Computed values

PET-MAD-S 1.6 (machine-learned potential) run on cubic CsLiMoSe₄ (space group F4̄3m) (remark: without LO-TO splitting) finished: top zone-centre optical mode = 371 cm⁻¹
PBEsol run on tetragonal SiGe (space group I4̄m2), [110] axis strained uniaxially by +3% (remark: without LO-TO splitting) finished: top zone-centre optical mode = 464 cm⁻¹ [observed: Si0.5Ge0.5 (diamond-type random alloy, Fd-3m): highest zone-centre phonon 490 cm⁻¹ (film, 300 K, Raman scattering)]
LDA run on wurtzite AlAs (space group P63mc), -1.5% biaxial strain in the (0001) plane (remark: without LO-TO splitting) finished: top zone-centre optical mode = 371 cm⁻¹ [observed: unstrained AlAs (zinc blende, F-43m): highest zone-centre phonon 363 cm⁻¹ (Raman)]
MACE-MPA-0 (machine-learned potential) run on Cu2GaAlO4 (space group P-3m1), +2% biaxial strain in the (0001) plane (remark: without LO-TO splitting) finished: top zone-centre optical mode = 714 cm⁻¹
rev-vdW-DF2 run on trigonal HfZr₂S₆ (space group P3̄m1) (remark: without LO-TO splitting) finished: top zone-centre optical mode = 345 cm⁻¹
SevenNet-0 (machine-learned potential) run on rhombohedral Ag₂Li₂Ta₃NbO₁₂ (space group R3) (remark: without LO-TO splitting) finished: top zone-centre optical mode = 890 cm⁻¹
PET-OMAD-S (machine-learned potential) run on trigonal Zr₂Si₄C₃Ge₃ (space group P3m1) (remark: without LO-TO splitting) finished: top zone-centre optical mode = 712 cm⁻¹
PBEsol run on A15 Nb₃Pt (space group Pm3̄n) (remark: without LO-TO splitting) finished: top zone-centre optical mode = 272 cm⁻¹
PBEsol run on tetragonal MgCdTe₂ (space group P4̄m2), -2.4% axial strain along [001] at fixed cross-section (remark: doubtful: the differences between the cells may be largely numerical noise or rounding; without LO-TO splitting) finished: top zone-centre optical mode = 266 cm⁻¹
GFN1-xTB (tight binding) run on trigonal Ge₃Si (space group P3m1), shear strain of +1.8% between the [11̄00] and [0001] directions (remark: without LO-TO splitting) finished: top zone-centre optical mode = 326 cm⁻¹
SevenNet-0 (machine-learned potential) run on Co3Pt2Ni3 (space group Pm) (remark: without LO-TO splitting) finished: top zone-centre optical mode = 280 cm⁻¹
r2SCAN+rVV10 run on HfTe2 (space group P-3m1) (remark: without LO-TO splitting) finished: top zone-centre optical mode = 181 cm⁻¹
PET-OMat-S (machine-learned potential) run on tetragonal Hf₂Au (space group I4/mmm) (remark: without LO-TO splitting) finished: top zone-centre optical mode = 163 cm⁻¹
PBE run on tetragonal Mg₅Zn₂O₇ (space group I4/mmm) (remark: without LO-TO splitting) finished: top zone-centre optical mode = 639 cm⁻¹
Stillinger-Weber (force field) run on tetragonal CdZnTe₂ (space group P4̄m2) (remark: without LO-TO splitting) finished: top zone-centre optical mode = 262 cm⁻¹
SevenNet-l3i5 (machine-learned potential) run on cubic lutetium dihydride (remark: without LO-TO splitting) finished: top zone-centre optical mode = 1252 cm⁻¹ [observed: highest zone-centre phonon 1200 cm⁻¹ (powder, Raman spectroscopy)]
MACE-MPA-0 (machine-learned potential) run on Sc2InGaO6 (space group R3) (remark: without LO-TO splitting) finished: top zone-centre optical mode = 617 cm⁻¹
PET-MAD-S 1.6 (machine-learned potential) run on tetragonal K₂Na₂PBr (space group P4mm) (remark: without LO-TO splitting) finished: top zone-centre optical mode = 259 cm⁻¹
PBE run on LaPd2As2 (space group I4/mmm) (remark: without LO-TO splitting) finished: top zone-centre optical mode = 227 cm⁻¹
r2SCAN run on rutile tin dioxide, -0.75% (110) biaxial strain (remark: without LO-TO splitting) finished: top zone-centre optical mode = 781 cm⁻¹ [observed: unstrained SnO2 (rutile (cassiterite), P42/mnm): highest zone-centre phonon 773 cm⁻¹ (Raman)]
LDA run on trigonal Sn₂Ge₃Si₃ (space group P3m1), pressure: 4 GPa (remark: without LO-TO splitting) finished: top zone-centre optical mode = 435 cm⁻¹
PET-OMAD-S (machine-learned potential) run on NiPS3, sheet, +1.5% biaxial strain in its plane (remark: without LO-TO splitting) finished: top zone-centre optical mode = 511 cm⁻¹
PBEsol run on orthorhombic Mo₃NbN₄ (space group Cmmm) (remark: without LO-TO splitting) finished: top zone-centre optical mode = 601 cm⁻¹
LDA run on tetragonal PbSnF₂I₂ (space group P4mm) (remark: without LO-TO splitting) finished: top zone-centre optical mode = 265 cm⁻¹
PBEsol run on half-Heusler TiPtGe (space group F-43m), +0.8% biaxial strain in the (001) plane (remark: without LO-TO splitting) finished: top zone-centre optical mode = 248 cm⁻¹
PET-OMat-S (machine-learned potential) run on L10 AuCu (space group P4/mmm), -0.5% (001) biaxial strain (remark: without LO-TO splitting) finished: top zone-centre optical mode = 188 cm⁻¹
MACE-MPA-0 (machine-learned potential) run on tetragonal CdHgS₂ (space group P4̄m2), -1.5% (001) biaxial strain (remark: without LO-TO splitting) finished: top zone-centre optical mode = 262 cm⁻¹
PBEsol run on trigonal CdZnO₂ (space group P3m1), -3% axial strain along [0001] at fixed cross-section (remark: without LO-TO splitting) finished: top zone-centre optical mode = 567 cm⁻¹
MACE-MPA-0 (machine-learned potential) run on rhombohedral NaLiTa₂O₆ (space group R3) (remark: without LO-TO splitting) finished: top zone-centre optical mode = 917 cm⁻¹
PBE run on hexagonal cadmium sulfide (space group P6₃mc), pressure: 1.5 GPa (remark: without LO-TO splitting) finished: top zone-centre optical mode = 292 cm⁻¹ [observed: CdS (F-43m): highest zone-centre phonon 246 cm⁻¹ (film, 4.1 nm, 100 K, in situ resonant Raman)]
r2SCAN run on KSn2Cl5 (space group I4/mcm) (remark: without LO-TO splitting) finished: top zone-centre optical mode = 260 cm⁻¹
PET-MAD-S 1.6 (machine-learned potential) run on trigonal PbSiCSn (space group P3m1) (remark: without LO-TO splitting) finished: top zone-centre optical mode = 769 cm⁻¹